Computed values

aluminum niobate (AlNbO4) (Cmcm) by r2SCAN => Debye temperature (elastic) 505.9 K
SFMO (Sr2FeMoO6) (P4/mmm) by PET-OMat-S (machine-learned potential) (remark: without LO-TO splitting) => maximum zone-center phonon frequency (no LO-TO splitting) 761 1/cm
CuO2 (R-3m) by r2SCAN+D3(BJ) => atomic volume 9.7 Å3/atom [measured: CuO2 (Fmmm): volume 18.93 Å³/atom (diffraction)]
lead borophosphate (PbBPO5) (P3_121), +2.4% biaxial strain parallel to (10-10), zero out-of-plane strain by B3PW91 => strong-absorption edge at α = 10 × 10⁴ cm⁻¹ 6.587 eV, reflectance at 589 nm 7.886 %, RI at 589 nm 1.781, optical constant k at λ = 589 nm 0.000, RI at 193 nm 2.287, optical constant k at λ = 193 nm 0.102